Simulation summary

GaAl4P4As (R3m), (11-20) surface, 5.8 Å film | LDA | E_vac − E_CBM 5.28 eV
O1 Pb2 S3 Sn2, 2D slab | PBEsol | E_vac − E_CBM 2.60 eV
Ga4AlAs5 (Imm2), (100) surface, 4.0 Å film | PBEsol | E_vac − E_CBM 3.71 eV
Pb1 S1, 2D slab | SCAN | E_vac − E_CBM 2.87 eV
H1 Li1 O1, 2D slab | WC | E_vac − E_CBM 0.41 eV
HfTiO4 (C2/m), (100) surface, 5.1 Å film | r2SCAN+rVV10 | E_vac − E_CBM 3.04 eV
Bi1 Sb3 Se2 Te4 (#8), 2D slab, number of layers: 1 | RPBE+D3 | E_vac − E_CBM 3.90 eV
2H-SiC (P63mc), (10-10) surface, 10.7 Å film, hydrogen-capped | rSCAN | E_vac − E_CBM 2.02 eV
(0 1 0)-oriented Bi1 Ge2 Sb1 Te5 surface (#8), film 6.2 angstroms in thickness | PBE | E_vac − E_CBM 3.74 eV
AgAlO2 (Pna21), (010) surface, 6.9 Å film | PBE | E_vac − E_CBM 4.86 eV
(1 0 0)-oriented Cl2 I1 Li3 surface (#139), film 3.9 angstroms in thickness | PBEsol | E_vac − E_CBM 1.92 eV
4H-SnSe2 (P63mc), sheet, 2 layers | RPBE+D3 | E_vac − E_CBM 5.18 eV [experiment: SnSe2 (P-3m1): electron affinity 5.18 eV (n-type)]
(11-20)-oriented Bi1 Na6 Sb1 surface (#187), film 10.7 angstroms in thickness | HSE06 | E_vac − E_CBM 2.92 eV
zinc-blende CdSe (F-43m), (110) surface, 10.8 Å film | PBE+D3(BJ) | E_vac − E_CBM 4.34 eV [experiment: CdSe (hexagonal, P63mc): electron affinity 4.95 eV]
S1 Se1 Si1 (#156), 2D slab, N = 2 layers | r2SCAN+rVV10 (remark: doubtful) | E_vac − E_CBM 4.92 eV
YCuTe2 (P3m1), (11-20) surface, 4.3 Å film | PBEsol | E_vac − E_CBM 3.59 eV
(1 1 0)-oriented Br2 Cs2 I4 Sn1 surface (#44), film 19.8 angstroms in thickness | HSE06@PBE | E_vac − E_CBM 5.05 eV
(1 0 0)-oriented Ge1 Si5 surface (#119), 7.7 Å film with H-terminated surfaces | HSE06@PBE | E_vac − E_CBM 3.19 eV
Ga2Al3As5 (I-4m2), (100) surface, 6.1 Å film | rSCAN | E_vac − E_CBM 4.97 eV
(0 0 1)-oriented B1 RbCl surface, film 9.8 angstroms in thickness | LDA | E_vac − E_CBM 1.65 eV [experiment: RbCl (Fm-3m): electron affinity 0.5 eV (film, photoelectric yield with synchrotron radiation)]
S3 Sb4 Se1 Te2, 2D slab | PBEsol+D3 (remark: doubtful) | E_vac − E_CBM 4.50 eV
(1 0 0)-oriented H4 K2 Pt1 surface (#139), film 8.5 angstroms in thickness | HSE06@PBE | E_vac − E_CBM 2.06 eV
(0 1 0)-oriented Cd2 Hg1 S2 Se1 surface (#8), film 8.3 angstroms in thickness | r2SCAN | E_vac − E_CBM 4.45 eV
S1 Sb4 Se1 Te4, 2D slab | revPBE (remark: doubtful) | E_vac − E_CBM 4.59 eV
(0 1 0)-oriented Hf1 O4 Sn1 surface (#65), film 10.4 angstroms in thickness | HSE06 | E_vac − E_CBM 5.27 eV
(11-20)-oriented In1 Li1 Te2 surface (#156), film 6.9 angstroms in thickness | PBE | E_vac − E_CBM 4.25 eV
S2 Se4 Sn3, 2D slab | HSE06 (remark: doubtful) | E_vac − E_CBM 5.07 eV
Mg1 O1, (001) surface slab, thickness of about 10 Å, with substitution of the outermost Mg by Ge | r2SCAN | E_vac − E_CBM 3.13 eV
(11-20)-oriented Al1 As1 In2 P2 surface (#156), film 6.2 angstroms in thickness | r2SCAN+D3(BJ) | E_vac − E_CBM 4.63 eV
(1 1 0)-oriented Ca1 O4 S1 surface (#216), film 6.0 angstroms in thickness | PBE+D4 | E_vac − E_CBM 2.31 eV
Sn3PbO4, neutral Pb vacancy in a sheet, 32-atom cell | PBE+D3(BJ) (remark: doubtful) | E_vac − E_CBM 4.31 eV
MgSnSSe (R3m), (11-20) surface, 5.9 Å film | HSEsol | E_vac − E_CBM 3.04 eV